Within r2SCAN+D3(BJ), Pd2In3Mg2Sr (space group Cm, no. 8) is found to have a volume of 22.4 Å³ per atom.
V6AlGe (space group Pm-3) was studied in MACE-MPA-0 (machine-learned potential), where its volume equals 13.5 Å³ per atom.
Zn2HgMgSe4 (space group P-4m2, no. 115) ((001)-plane biaxial strain: -1.5%) was studied in PBEsol+D3(BJ), where its volume equals 23.9 Å³ per atom.
InCu3 (space group Pm-3m, no. 221) was studied in r2SCAN, where its volume equals 13.8 Å³ per atom.
Ag2YLiP2 (space group P-3m1, no. 164) was studied in HSE06, where its volume equals 17.5 Å³ per atom.
B2 AlRu was studied in PBEsol, where its volume equals 13.2 Å³ per atom. In experiments on it, the volume is 13.39 Å³/atom (diffraction).
Within r2SCAN, In2NAs (space group P3m1, no. 156) is found to have a volume of 21.5 Å³ per atom.
Within GFN1-xTB (tight binding), Pt is found to have a volume of 17.3 Å³ per atom. Measurements on Pt (Fm-3m) find a volume of 15.08 Å³/atom (diffraction).
HfCo2Ga (space group Fm-3m) was studied in SOGGA, where its volume equals 13.0 Å³ per atom.
VTiGe (space group P-62m, no. 189) was studied in SevenNet-0 (machine-learned potential), where its volume equals 15.2 Å³ per atom.
Within HSE06, RuNb5 (space group P4/mmm, no. 123) ([100] axis strained uniaxially by -0.8%) is found to have a volume of 17.0 Å³ per atom.
Within r2SCAN, AgCuB2S4 (space group I-4, no. 82) is found to have a volume of 15.1 Å³ per atom.